Simulation summary

Cs2HgSe2 in Pbam, No. 55; HSE06, corrected for spin-orbit coupling; calculated least direct gap 2.74 eV; vs observed: band gap 2.9 eV (powder, diffuse reflectance)
rock salt PbTe; vdW-DF3-opt2; calculated least direct gap 0.75 eV; vs observed: smallest direct gap 0.32 eV (rocksalt, 300 K, direct)
AgGaTe2 in I-42d, No. 122; r²SCAN0; calculated least direct gap 2.14 eV; vs observed: band gap 1.36 eV
CsCdAuS2 in Cmme, No. 67, geometry: r2SCAN-rVV10; evGW0; calculated least direct gap 4.09 eV
alpha-AlO(OH); BLYP; calculated least direct gap 5.37 eV
kosmochlor (NaCrSi2O6); PBE0; calculated least direct gap 5.77 eV
1T-ZrSe2; vdW-DF-cx; calculated least direct gap 0.99 eV; vs observed: smallest direct gap 1.61 eV
Na2CdGe2S6 in Cc, No. 9; HSE06; calculated least direct gap 3.48 eV
Ba3ThSe7 in Imm2, on the r2SCAN+rVV10 structure; mBJ; calculated least direct gap 1.46 eV
skutterudite IrSb3; AM05; calculated least direct gap 0.17 eV
AlSb in F-43m, No. 216, geometry: r2SCAN-rVV10; QSGW; calculated least direct gap 2.74 eV; vs observed: smallest direct gap 2.22 eV (zincblende)
defect chalcopyrite ZnGa2S4 in I-4, on the r2SCAN structure; r²SCANh; calculated least direct gap 3.57 eV
double perovskite Ba2ZnWO6, structure from r2SCAN relaxation; HISS; calculated least direct gap 5.26 eV
Bi3O4Cl in C2/c, on the r2SCAN structure; G0W0@HSE06; calculated least direct gap 4.36 eV
Tm2S3 in Ia-3, No. 206, structure from r2SCAN relaxation; B3LYP (remark: 4f levels left out); calculated least direct gap 3.62 eV
rock salt VN; B3LYP; calculated least direct gap 1.89 eV
BaEu2ZnO5 in Pnma, No. 62; r²SCAN0; calculated least direct gap 4.48 eV
tetragonal TlSe, geometry: r2SCAN-rVV10; r²SCANh; calculated least direct gap 1.25 eV; vs observed: smallest direct gap 0.99 eV (in the basal plane, polarised optical measurement)
LaVI5O16 in P21/c, No. 14; B3LYP; calculated least direct gap 3.99 eV
CsPbI2Br in Pnma, on the r2SCAN+rVV10 structure; DD-r²SCANH with spin-orbit coupling; calculated least direct gap 1.94 eV
Sn2P2S6 in Pc, on the r2SCAN structure; QSGW with the vertex; calculated least direct gap 3.50 eV
YNiSb in F-43m, on the r2SCAN structure; HSE06 with spin-orbit coupling; calculated least direct gap 1.31 eV
ErVO4 in I41/amd, No. 141; HSE06 (remark: 4f levels left out); calculated least direct gap 4.58 eV
Tl4CdI6 in P4/mnc, No. 128, geometry: r2SCAN-rVV10; r²SCAN0; calculated least direct gap 3.52 eV; vs observed: band gap 2.8 eV (direct)